Task: estimate the r2SCAN result for Ga2STe2 in Imm2.
Answer: volume 29.2 Å3/atom

Task: estimate the PBEsol result for FrBe2BO3F2 in R32.
Answer: volume 14.0 Å3/atom

Task: estimate the r2SCAN result for CaGeP2 in I-42d.
Answer: volume 23.0 Å3/atom

Q: What does PET-MAD-S 1.6 (machine-learned potential) give for MgSiSb2 in Cm?
A: The volume is 30.3 Å3/atom.

Q: What does PBEsol give for ZnNiSb2 in P-3m1?
A: The volume is 19.2 Å3/atom.

Task: estimate the PET-OMat-S (machine-learned potential) result for Sc3ZrCu2 in P4/mmm (+1.2% biaxial strain in the (001) plane).
Answer: volume 19.5 Å3/atom

Q: What does PET-MAD-S 1.6 (machine-learned potential) give for MgCd3Pd6Si2 in R3m?
A: The volume is 16.4 Å3/atom.

Q: What does PET-OMat-S (machine-learned potential) give for Ta2CN in Amm2?
A: The volume is 11.9 Å3/atom.

Q: What does PET-MAD-S 1.6 (machine-learned potential) give for Bi2WO6 in Aea2 (under uniaxial strain of -0.75% in the [010] direction)?
A: The volume is 13.9 Å3/atom.
As measured, unstrained Bi2WO6 (Pca21) has a volume of 13.55 Å³/atom (diffraction).

Task: estimate the BEEF-vdW result for ZrVW in Imma.
Answer: volume 17.7 Å3/atom

Task: estimate the HSE06 result for Ca2Ta2O7 in Fd-3m.
Answer: volume 12.9 Å3/atom
In the lab, it shows a volume of 12.67 Å³/atom (diffraction).

Task: estimate the PET-OMAD-S (machine-learned potential) result for ZrSn2O6 in P-31m.
Answer: volume 12.2 Å3/atom

Task: estimate the PBEsol result for Ba3Lu2Se6 in I4/mmm.
Answer: volume 31.8 Å3/atom

Task: estimate the r2SCAN result for Ca2As in I4/mmm.
Answer: volume 27.3 Å3/atom

Q: What does HSE06+D3(BJ) give for Pt4S3Se5 in P3m1 (+1% biaxial strain parallel to (0001)) (remark: doubtful: it relaxed to a cell whose proportions differ from the given one's by over 8%)?
A: The volume is 18.3 Å3/atom.

Task: estimate the r2SCAN result for MgAuIn in F-43m.
Answer: volume 22.4 Å3/atom

Q: What does LDA give for SnSiGe2 in Pmm2 (under uniaxial strain of -1.6% in the [100] direction)?
A: The volume is 24.0 Å3/atom.

Q: What does AM05 give for K4PdPtS4 in Cm?
A: The volume is 24.9 Å3/atom.

Task: estimate the HISS result for Co2Zn2Ge in P-3m1 (under uniaxial strain of -2.4% in the [11-20] direction).
Answer: volume 13.0 Å3/atom

Q: What does LDA give for CSi5 in P3m1?
A: The volume is 16.3 Å3/atom.

Task: estimate the r2SCAN result for TiMnIr8 in P4/m.
Answer: volume 14.2 Å3/atom

Q: What does SevenNet-0 (machine-learned potential) give for Zr4Ag3AuZn4 in Imm2?
A: The volume is 18.5 Å3/atom.

Task: estimate the AM05 result for L12 Ni3Sn in Pm-3m.
Answer: volume 12.4 Å3/atom
Experiment gives it a volume of 13.03 Å³/atom (diffraction).

Q: What does r2SCAN give for NaLiTa2S4 in P-3m1 (-1% biaxial strain parallel to (0001))?
A: The volume is 16.4 Å3/atom.